First-principles data

| Compound | Space group | System | Method | Remark | Result | expt. |
|---|---|---|---|---|---|---|
| As1 Cu3 Pd4 | I4/mmm, tetragonal | - | r²SCAN | - | unit cell dimension a 4.392 Å; cell length c 11.33 Å | - |
| Hf1 Ir3 Sc2 | P4/mmm, tetragonal | (110) surface, thickness t = 6.6 Å | GGA-PBEsol | - | surface formation energy 2.0 J/m² | - |
| ordered Cd<sub>0.25</sub>Zn<sub>0.75</sub>S | R3m, rhombohedral | (11-20) surface, thickness t = 9.6 Å | r2SCAN+D3(BJ) | - | calculated band gap 2.7 eV | Cd0.25Zn0.75S (alloy, P63mc): band gap 3.2 eV (film, optical absorption) |
| Mn2FePd3Ni6 | Amm2 | neutral Mn vacancy (next to 7 Ni and 5 Pd), 24-atom cell, from the pure elements | MACE-MPA-0 (machine-learned potential) | - | formation energy 1.8 eV | - |
| Ag1 Al2 Co1 | I-4m2, tetragonal | (100) surface, thickness t = 5.5 Å | LDA | doubtful: it includes the strain energy of another functional's geometry | surface formation energy 1.9 J/m² | - |
| tetragonal LaVO4 | I41/amd | - | HSE | - | isotropic shear modulus μ (Hill approximation) 37.20 GPa; VRH-averaged elastic modulus E 100.9 GPa; elastic stiffness constant C<sub>11</sub> 197.8 GPa; elastic stiffness constant C<sub>12</sub> 38.64 GPa; elastic stiffness constant C<sub>13</sub> 80.17 GPa; elastic stiffness constant C<sub>33</sub> 301.4 GPa | - |
| Ga1 Lu1 Ni1 Sc1 | I4/mmm, tetragonal | - | BEEF-vdW | doubtful: it includes the strain energy of another functional's geometry | E<sub>f</sub> -0.5 eV/atom | - |
| Cu3 Mg1 Zn2 | - | thin film exposing the (10-10) face, ~11 Å thick, outermost Cu replaced by Pt | HSE | - | vacuum work function 4.4 eV | - |
| ordered ZnSiAs<sub>0.5</sub>P<sub>1.5</sub> | C2, monoclinic | - | PET-OMAD-S (machine-learned potential) | - | isotropic shear modulus μ (Hill approximation) 49.97 GPa; VRH-averaged elastic modulus E 125.3 GPa; ΔH<sub>mix</sub> relative to ZnSiP<sub>2</sub> (I-42d) and ZnSiAs<sub>2</sub> (I-42d) 3.952 meV/atom; Poisson's ratio (Voigt–Reuss–Hill average) 0.254; polycrystalline longitudinal sound velocity 6.306 km/s; isotropic aggregate V<sub>S</sub> 3.621 km/s | - |
| In12 Mg1 Sn3 | P4/mmm, tetragonal | neutral Sn-on-In antisite defect (Sn<sub>In</sub>) (site 4 of 5), 32-atom supercell, elemental reference states | HSE | doubtful: it includes the strain energy of another functional's geometry | formation energy 0.2 eV | - |
| Pd1 Sn5 | Fmmm, orthorhombic | - | BEEF-vdW | - | density of states N(E) averaged over approximately E<sub>F</sub> ± 0.4 eV 0.463 states/eV per atom | - |
| ordered Hf<sub>0.5</sub>Ti<sub>0.5</sub>Rh<sub>3</sub> | P4/mmm, tetragonal | neutral Rh-on-Ti antisite defect (Rh<sub>Ti</sub>), 32-atom supercell, elemental reference states | SOGGA11 | doubtful: it includes the strain energy of another functional's geometry | formation energy 2.6 eV | - |
| Ag2NiAu | Cmmm | - | r²SCAN | - | bulk elastic modulus 136 GPa | - |
| Cu1 H2 O6 Se2 | P2<sub>1</sub>/c, monoclinic | substitutional Cr impurity at the Cu site (Cr<sub>Cu</sub>), site fraction 1/4 | HSE | not the ground state | calculated max. energy gap near E<sub>F</sub> 2.107 eV; calculated gap between the highest occupied and lowest unoccupied levels 0.069 eV; total spin moment m<sub>s</sub> of the cell 5 μB; largest single-site spin moment (m<sub>max</sub>) 2.589 μB | - |
| Bi1 Sb3 Te6 | Imm2, orthorhombic | - | HSE12s | - | density of states N(E) averaged over approximately E<sub>F</sub> ± 0.2 eV 0.586 states/eV per atom | - |
| Y2BiCu3O6 | C2/m | - | SevenNet-0+D3(BJ) (machine-learned potential) | - | isotropic aggregate V<sub>S</sub> 1.849 km/s; Debye characteristic temperature from elastic data 248.0 K | - |